First-principles data

Crystal & Symmetry & Case & lab value & Theory & Remark & Result \\
\hline
altaite (lead monotelluride) & - & - & volume = 33.61 Å³/atom (298 K, diffraction) & PET-MAD-S 1.6 (machine-learned potential) & - & average volume per atom 35.1 Å³/atom \\
TiW2HfSi4 & #6 & -1% biaxial strain in the (001) plane & - & DFT (PBEsol) & - & a-axis length 4.820 Å; lattice parameter b 3.973 Å; length of lattice vector c 6.146 Å; calculated density 9.965 g/cc; average nearest-neighbour interatomic distance 2.514 Å; smallest first-neighbour distance of titanium 2.575 Å \\
CsLaTi2S6 & P-6m2 & - & - & SevenNet-l3i5 (machine-learned potential) & - & average volume per atom 22.8 Å³/atom \\
Ge8Se3Te5 & #8 & +1.5% biaxial strain in the (001) plane & - & DFT (PBEsol) & - & strain energy E_s 2.284 meV/atom; mean in-plane normal stress in the tension-positive convention 1.085 GPa \\
ZnCuO2 & #129 & on the lattice of SnZnO2 & - & DFT (PBE) & doubtful & electronic density of states near the Fermi level (within about 0.2 eV) 0.244 states/eV per atom \\
thallium monoiodide & #63 & - & formation enthalpy = -29.7 kcal/mol (298 K) & DFT (r2SCAN) & doubtful: it includes the strain energy of another functional's geometry & formation energy -0.87 eV/atom \\
Hf2GeSi3 & #5 & - & - & MS2 & doubtful: it includes the strain energy of another functional's geometry & formation energy -0.43 eV/atom \\
Ni3CoSi4 & #6 & - & - & DFT (PBE) & - & a-axis length 5.202 Å; lattice parameter b 3.255 Å; length of lattice vector c 5.715 Å; calculated density 5.960 g/cc; average nearest-neighbour interatomic distance 2.279 Å; conventional unit cell angle β 90.14 deg \\
wurtzite gallium monoarsenide & #186 & - & GaAs (zincblende, F-43m): band gap = 1.42 eV (300 K, spectroscopic ellipsometry) & HSE06@PBE & - & theoretical VBM–CBM gap 1.26 eV \\
Cd4SeTe3 & I-42m & - & - & Stillinger-Weber (force field) & - & average volume per atom 32.3 Å³/atom \\
MoWN2 & #164 & +1% biaxial strain in the (11-20) plane & - & DFT (PBEsol) & - & electronic density of states near the Fermi level (within about 0.2 eV) 0.447 states/eV per atom; average electron speed at the Fermi level 7.282 10⁵ m/s; strain energy E_s 4.457 meV/atom; mean in-plane normal stress in the tension-positive convention 7.769 GPa \\
SnMg2SiO6 & #146 & - & - & MACE-MPA-0 (machine-learned potential) & - & bulk modulus B_0 155 GPa \\
NbTaO5 & #12 & -2.4% uniaxial strain along [010] & - & SevenNet-l3i5+D3(BJ) (machine-learned potential) & - & average volume per atom 13.9 Å³/atom \\
ZnHg2CdS4 & #38 & - & - & DFT (PBEsol) & doubtful: the gap is so narrow that the bands may be inverted & effective mass of electrons 0.05 mₑ \\
Sn3Si7 & I-4m2 & -0.75% uniaxial strain along [001] & - & DFT (r2SCAN) & - & electronic density of states near the Fermi level (within about 0.2 eV) 0.120 states/eV per atom; strain energy E_s 0.421 meV/atom; axial stress under uniaxial loading (tensile positive) -0.720 GPa \\
ZnMgTe2 & #160 & - & - & DFT (PBEsol) & - & average volume per atom 30.6 Å³/atom \\
TiTaNbC3 & P3m1 & - & - & optB86b-vdW & - & electronic density of states near the Fermi level (within about 0.2 eV) 0.317 states/eV per atom \\
ReMo3S8 & #187 & at 1 GPa & - & PBE+D3(BJ) & - & electronic density of states near the Fermi level (within about 0.4 eV) 0.253 states/eV per atom \\
bismuth sulphide & - & isolated sheet, -1% biaxial strain in its plane & - & DFT (r2SCAN) & - & ionisation energy 6.12 eV \\
rutile NbO2 & P42/mnm & - & NbO2 (I41/a): volume = 11.69 Å³/atom (diffraction) & DFT (PBEsol) & - & average volume per atom 11.6 Å³/atom \\
anti-CdI2-type ditantalum carbide & - & - & volume = 13.77 Å³/atom (293 K, diffraction) & DFT (PBEsol) & - & average volume per atom 13.6 Å³/atom \\
barium hexafluorostannate & #10 & - & - & PET-MAD-S 1.6 (machine-learned potential) & - & formation energy -3.01 eV/atom \\
cubic barium zirconium oxide & #221 & +1.6% biaxial strain in the (110) plane & - & rigid-ion Morse (force field) & - & strain energy E_s 7.735 meV/atom; mean in-plane normal stress in the tension-positive convention 5.098 GPa \\
SiGe & #187 & +1% uniaxial strain along [11-20] & Si0.5Ge0.5 (diamond-type random alloy, Fd-3m): highest zone-centre phonon = 490 cm⁻¹ (film, 300 K, Raman scattering) & DFT (PBEsol) & without LO-TO splitting & highest Γ-point phonon frequency 461 cm⁻¹ \\
Hg5Se2Te3 & #160 & +1% biaxial strain in the (001) plane & - & SevenNet-l3i5 (machine-learned potential) & - & average volume per atom 35.0 Å³/atom \\
β-plumbous fluoride & - & +1.2% biaxial strain in the (001) plane & unstrained PbF2 (fluorite, Fm-3m): density = 7.76 g/cm³ (single crystal, 298 K, X-ray density) & DFT (PBE) & - & calculated density 7.474 g/cc; average nearest-neighbour interatomic distance 2.606 Å; smallest first-neighbour distance of lead 2.606 Å; distance from Pb to its farthest first-shell neighbor 2.606 Å; strain along the (001) plane normal -1.131 % \\
moly disulfide & - & isolated sheet, +1.6% uniaxial strain in its plane, at right angles to a shortest lattice vector & - & DFT-LDA & - & ionisation energy 5.99 eV \\
Nb2Pd3S8 & #55 & - & - & r2SCANh & - & theoretical VBM–CBM gap 1.40 eV \\
Bi3SbTe6 & #160 & +2% biaxial strain in the (0001) plane & - & MACE-MPA-0+D3(BJ) (machine-learned potential) & - & average volume per atom 33.8 Å³/atom \\
TaSiC2 & #156 & -1.2% biaxial strain in the (0001) plane & - & PET-OMat-S (machine-learned potential) & - & strain energy E_s 4.527 meV/atom; mean in-plane normal stress in the tension-positive convention -4.972 GPa \\
BiSb3Te6 & R3m & +0.5% biaxial strain in the (0001) plane & - & DFT-LDA & - & average volume per atom 31.6 Å³/atom \\
germanous oxide & - & isolated sheet & - & hybrid DFT (HSE06) & - & theoretical VBM–CBM gap 4.16 eV \\